1. Pt2Pd3 (C2/m): PET-OMat-S (machine-learned potential) atomic volume 15.4 Å3/atom
2. Ba2SrHfTi2O9 (Cmmm): r2SCAN meta-GGA atomic volume 13.1 Å3/atom
3. zircon-type YVO4: SevenNet-l3i5 (machine-learned potential) atomic volume 13.9 Å3/atom; vs observed: volume = 13.28 Å³/atom (diffraction)
4. Cd4S3Te (Pmm2): WC atomic volume 27.0 Å3/atom
5. Hf8AlGe3 (P422): PET-OMat-S (machine-learned potential) atomic volume 19.6 Å3/atom
6. HfSn3O8 (C2/m): SevenNet-l3i5 (machine-learned potential) atomic volume 12.7 Å3/atom
7. Sr5Sb3O12 (P-1): SevenNet-0 (machine-learned potential) atomic volume 14.7 Å3/atom
8. Ba3SiO5 (I4/mcm): r2SCAN meta-GGA atomic volume 16.7 Å3/atom; vs observed: volume = 16.62 Å³/atom (diffraction)